RPBE+U predicts that CdMgSSe (space group P3m1) (remark: without LO-TO splitting) has a highest-frequency Γ mode without LO–TO splitting of 276 cm-1.

CHGNet 0.3.0 (machine-learned potential) gives Ba₂Ti₂Co₂As₄O (space group I4/mmm) (under biaxial strain of +2.4% in the (001) plane) a strain energy of 4.963 meV/atom and a mean in-plane normal stress in the tension-positive convention of 1.619 GPa.

GGA-PBE predicts that cubic Laves phase LuAl2 (space group Fd-3m) has a ν_VRH of 0.203, an aggregate compressional wave velocity VP of 5.051 km/s, a vt (polycrystal) of 3.083 km/s and a Debye temperature ΘD from the average sound velocity of 377.3 K. Measurements on LuAl2 (Fd-3m) find a Debye temperature of 384 K (MgCu2 type, calorimetric, specific heat).

GGA-PBE predicts that PtCo2As2 (space group Ibam) has a lattice parameter along the a axis of 6.097 angstrom, a b-axis length of 9.295 angstrom and a length of lattice vector c of 5.161 angstrom.

DFT-LDA predicts that InGaAl₂O₆ (space group Cm) (under biaxial strain of -0.75% in the (010) plane) has an effective mass of electrons of 0.31 m₀.

CHGNet 0.3.0 (machine-learned potential) predicts that GaAl₂N₃ (space group Cmc2₁) (under +1.5% shear between [010] and [100]) has a strain energy of 0.490 meV/atom and a σ_shear of 0.975 GPa.

GGA-PBEsol predicts that BaTiO₃ (space group Amm2) (+2.4% (001) biaxial strain, out-of-plane dimension fixed) has an effective mass of electrons of 0.88 m₀. In the lab, unstrained BaTiO3 (phase not stated) shows an electron mass of 10 m_e (smallest effective mass, slightly oxygen-deficient).

GGA-PBE gives TaNbN2 (space group P2/m) (remark: doubtful: it includes the strain energy of another functional's geometry) a formation energy of -0.92 eV per atom.

PBE+D3(BJ) predicts that Sb2Se3 (space group Pnma) (-3% uniaxial strain along [001]) has a mean atomic volume of 26.1 Å^3/atom. Experiment gives unstrained Sb2Se3 (Pnma) a volume of 26.92 Å³/atom (diffraction).

PBE+D3 gives Zn3CdF8 (space group Pm-3m) a mean atomic volume of 11.5 Å^3/atom.

GGA-PBEsol predicts that Pb₃Ti₂SnO₉ (space group P4/mmm) (P = 12 GPa) has a mean atomic volume of 11.9 Å^3/atom.

GGA-PBE gives Na₂TaNbO₆ (space group R3) a computed bandgap energy of 2.72 eV.

optB88-vdW gives BaGa₂H₂ (space group P3̄m1) (remark: doubtful: it includes the strain energy of another functional's geometry) a formation energy of -0.51 eV per atom.

r²SCAN predicts that Ag2CoAl (space group P3m1) (at 2.5 GPa) has a lattice parameter along the a axis of 2.810 angstrom, a length of lattice vector c of 8.635 angstrom, a ρ of 8.482 g/cm3, a mean nearest-neighbour distance of 2.581 angstrom and an average Co-site bond length (3 nearest neighbors) of 2.430 angstrom.

r²SCAN predicts that Cd₃S₂Se (space group P3m1) has a formation energy of -0.80 eV per atom.

SCAN gives rutile NbO₂ (space group P4₂/mnm) a computed bandgap energy of 0.00 eV. In experiments on NbO2 (I41/a), the band gap is 0.88 eV.

CHGNet 0.3.0 (machine-learned potential) gives ScBi₂FeO₆ (space group R3) (under biaxial strain of -1% in the (0001) plane) a mean atomic volume of 13.3 Å^3/atom.

GGA-PBE predicts that ScGa₂AlO₆ (space group R3) (remark: doubtful: it includes the strain energy of another functional's geometry) has a formation energy of -2.47 eV per atom.

GGA-PBEsol predicts that Hg₃SSe₂ (space group I4̄m2) (using the Cd₃SSe₂ cell parameters) (remark: without LO-TO splitting) has a highest-frequency Γ mode without LO–TO splitting of 241 cm-1.

SevenNet-l3i5 (machine-learned potential) predicts that PbGe3 (space group P3m1) has a stiffness matrix element C44 of 12.42 GPa.

GGA-PBEsol predicts that RbSnBr₂I (space group P4/mmm) (remark: doubtful: the gap is so narrow that the bands may be inverted) has an effective mass of electrons of 0.07 m₀.

DFT-LDA predicts that AgScSe2 (space group I41/amd) (remark: doubtful: it includes the strain energy of another functional's geometry) has a formation energy of -0.98 eV per atom.

GGA-PBEsol predicts that VW₂CN₂ (space group Amm2) has a computed bandgap energy of 0.00 eV.

MACE-MPA-0 (machine-learned potential) gives Cs₂AgBiCl₆ (space group Fm3̄m) (using the Cs₂AgInCl₆ cell parameters) (remark: without LO-TO splitting) a highest-frequency Γ mode without LO–TO splitting of 287 cm-1. In the lab, unstrained Cs2AgBiCl6 (Fm-3m) shows a highest zone-centre phonon of 282 cm⁻¹ (powder, Raman).

rev-vdW-DF2 predicts that SnMo₃SeTe₇ (space group P3m1) has a mean atomic volume of 25.7 Å^3/atom.

r²SCAN gives LaPd₂Ge₂ (space group I4/mmm) (ε_[100] = +3%, uniaxial) a length of lattice vector c of 9.984 angstrom, a ρ of 8.374 g/cm3, a mean nearest-neighbour distance of 2.675 angstrom, a shortest La–X distance (X in the first shell) of 3.295 angstrom, a maximum distance from La to its first-shell neighbors of 3.388 angstrom and an average Poisson strain of -0.848 %. Experimentally, unstrained LaPd2Ge2 (CeAl2Ga2 type, I4/mmm) has a = 4.338, c = 10.063 Å.

MACE-MPA-0 (machine-learned potential) gives CaTaFe₄ (space group F4̄3m) (+3% (001) biaxial strain, out-of-plane dimension fixed) a strain energy of 23.56 meV/atom and a mean in-plane normal stress in the tension-positive convention of 7.913 GPa.

MACE-MPA-0 (machine-learned potential) gives Ni3Ag2CuSn2 (space group Pm) a formation energy of -0.03 eV per atom.

GGA-PBEsol predicts that Sb₄Bi₃I₃ (space group C2/m) has an electronic density of states near the Fermi level (within about 0.2 eV) of 0.633 states/eV per atom.

r²SCAN predicts that CdCrAlO4 (space group Imma) has a largest single-site spin moment (m_max) of 2.930 μB.

rSCAN predicts that HfZrGe₂Si₂ (space group C2) (using the HfTiGe₂Si₂ cell parameters) has an electronic density of states near the Fermi level (within about 0.2 eV) of 0.286 states/eV per atom.

HSE predicts that a 2D form of MnBr₂ has a computed bandgap energy of 4.18 eV.